HSE06 gives LiAlAsCl7 (P6_3mc, no. 186) a calculated smallest direct band-gap energy Eg,dir of 5.44 eV.

r²SCAN gives lanthanum oxyfluoride (P4/nmm, no. 129) a cell volume per atom of 14.2 Å³/atom. Experiment gives it a volume of 16.32 Å³/atom (diffraction).

r²SCAN gives YCuTe2 (R-3m, no. 166) a net magnetization of 0.00 Bohr magnetons per atom.

HSEsol predicts that Ruddlesden-Popper strontium orthostannate (I4/mmm, no. 139) has a net magnetization of 0.00 Bohr magnetons per atom.

r²SCAN0 predicts that KCaBe3F9 (P-6c2) has a ΔEf of -3.71 eV atom⁻¹.

r²SCAN predicts that AgNiF3 (R-3c) has a crystal density of 6.16 g/cm^3 and a cohesive energy Ec of 3.86 eV atom⁻¹.

r²SCAN+U gives Cs3Co2O5 (Cm, no. 8) (remark: the magnetic order is undecided) a net magnetization of 0.10 Bohr magnetons per atom.

r²SCAN predicts that Zr3Ru3As4 (I-43d, no. 220) has a crystal density of 7.78 g/cm^3, a signed distance to the hull of all other phases (positive above) of 290 meV per atom, a cohesive energy Ec of 5.37 eV atom⁻¹ and a Fermi-level density of states of 0.65 per eV per atom.

r²SCAN gives K2BaI4 (Fd-3m, no. 227) a cell volume per atom of 55.0 Å³/atom.

PBEsol, harmonic predicts that LuBi(BO3)2 (R-3, no. 148) has a lowest Γ-point optical phonon frequency (PBEsol, negative if imaginary) of 87 cm-1, an ω_max(Γ) (PBEsol, no NAC) of 1229 cm-1, a PBEsol frequency of the softest cell-doubling mode (negative values denote imaginary modes) of 3 cm-1, a GGA-PBEsol frequency of the leading phonon instability (negative, 0 if absent) of 0 cm-1, a PBEsol highest phonon frequency ω_max of 1327 cm-1 and an average phonon frequency (PBEsol) of 469 cm-1.

HSEsol predicts that cesium lead tribromide (Cmcm, no. 63) has a calculated band gap Eg of 4.13 eV.

HSE06 predicts that KAg3Te2 (P321, no. 150) has a calculated band gap Eg of 1.55 eV.

r²SCAN+rVV10 gives Cu2BeI4 (I-4, no. 82) a net magnetization of 0.00 Bohr magnetons per atom.

r²SCAN gives NaPd3GeP (Imm2, no. 44) a calculated band gap Eg of 0.00 eV.

r²SCAN gives VW2Be3 (P63/mmc) a highest magnetic moment on any atom of 0.85 μB, a saturation magnetic polarisation Js of 0.18 T, an abs((N_↑ − N_↓)/(N_↑ + N_↓)) at EF of 7 % and a lowest energy among non-FM spin configurations, referenced to FM of 17 meV per magnetic atom.

r²SCAN predicts that LaMg2Ga2 (I4/mmm, no. 139) has a cell volume per atom of 22.9 Å³/atom.